Calculated properties

| compound | symmetry | case | observed | functional | remark | result |
|---|---|---|---|---|---|---|
| ScIn2AlN4 | Cm | - | - | PET-OMAD-S+D3(BJ) (machine-learned potential) | - | B0 154 GPa |
| BiSb5Te9 | Cm | sheet, 1 layer | - | r2SCAN+D3(BJ) | - | cleavage energy 0.32 J/m2 |
| PtCo2Si6 | Immm | - | - | GGA-PBE | - | mean atomic volume 13.9 A^3/atom |
| 14H-cadmium iodide | P3m1 | freestanding sheet, layer count 3 | - | LDA | - | ionization potential (IP) 6.43 eV |
| SrPd2Ge2 | I4/mmm | - | - | r²SCAN | - | density of states within about 0.2 eV of the Fermi energy 0.524 states/eV per atom |
| Nb2WCN2 | Amm2 | - | - | GGA-PBEsol | - | mean atomic volume 10.6 A^3/atom |
| Sb2Te3 (antimony telluride) | - | freestanding sheet, in-plane strain εxx = εyy = -0.5% | - | r²SCAN | - | CBM depth below vacuum 3.93 eV |
| HfTiC | R3m | (11-20)-oriented surface, 4.7 Å thick layer | - | GGA-PBEsol | - | calculated band gap Eg 0.00 eV |
| Ti2WVO8 | Cm | - | - | GGA-PBE | doubtful: it includes the strain energy of another functional's geometry | heat of formation -2.58 eV atom⁻¹ |
| KAg2SbTe4 | I-42m | - | - | HSE06@PBE | doubtful: the step to a band edge, which was taken from another method's bands, may not hold here | calculated direct band gap 0.955 eV |
| tetragonal potassium bifluoride | - | (100)-oriented surface, 11.2 Å thick layer | - | GGA-PBEsol | - | CBM depth below vacuum 1.42 eV |
| cubic molybdenum trioxide | - | point defect Ta_Mo, sublattice concentration 1/8 | - | PBE+rVV10L | doubtful: it includes the strain energy of another functional's geometry | substitution energy E_sub -1.70 eV |
| ZrSn3S8 | C2/m | - | - | SevenNet-l3i5+D3(BJ) (machine-learned potential) | - | lowest zone-centre optic mode frequency (negative when imaginary) 42.61 cm⁻¹ |
| sinoite (disilicon dinitride oxide) | - | point defect B_Si, sublattice concentration 1/12 | - | MACE-MPA-0+D3(BJ) (machine-learned potential) | - | substitution energy E_sub 1.61 eV |
| TaMoS2Se2 | P3m1 | neutral point defect Se_S (next to 3 Ta), pure-element reservoirs, 24-atom supercell | - | PBE+D3(BJ) | - | formation enthalpy 0.63 eV |
| NbMoN2 | P-6m2 | point defect W_Mo, sublattice concentration 1/9 | - | r2SCAN+SOC | - | density of states within about 0.4 eV of the Fermi energy 0.407 states/eV per atom |
| Ge3Si3N8 | C2 | - | - | r²SCAN | doubtful: it includes the strain energy of another functional's geometry | heat of formation -0.67 eV atom⁻¹ |
| Ti2NiSn | Ama2 | (100)-oriented surface, 4.6 Å thick layer | - | GGA-PBEsol | doubtful: it includes the strain energy of another functional's geometry | γ_surf 1.49 J/m2 |
| PdNiGe | P4/nmm | neutral Ni-on-Ge antisite, 24-atom cell | - | GGA-PBEsol | - | average outward movement of the atoms coordinating the defect site 0.007 Å; greatest distance moved by any host atom 0.106 Å |
| alpha-tungsten | - | (110)-oriented surface, 11.2 Å thick layer | W (Im-3m): mean surface energy 2.8 J/m² (solid-vapor surface) | vdW-DF-cx | doubtful: it includes the strain energy of another functional's geometry | γ_surf 3.80 J/m2 |
| vanadium aluminum carbide MAX phase | P6_3/mmc | - | formation enthalpy -188 kJ/mol (give or take 0.037, at 298 K, from a reaction's equilibrium temperature) | r²SCAN | - | heat of formation -0.62 eV atom⁻¹ |
| WMo2S3Se3 | Cm | sheet, 2 layers | - | HSEsol | - | calculated band gap Eg 1.41 eV |
| Cs2O (cesium oxide) | R-3m | (11-20)-oriented surface, 4.3 Å thick layer | - | r²SCAN | doubtful: it includes the strain energy of another functional's geometry | γ_surf 0.14 J/m2 |
| CdHgTe2 | R3m | (11-20) surface, 9.4 Å film | - | GGA-PBE | - | mean NN distance 2.807 Å; film thickness (nucleus to nucleus) 7.566 Å; minimum interatomic distance 2.795 Å |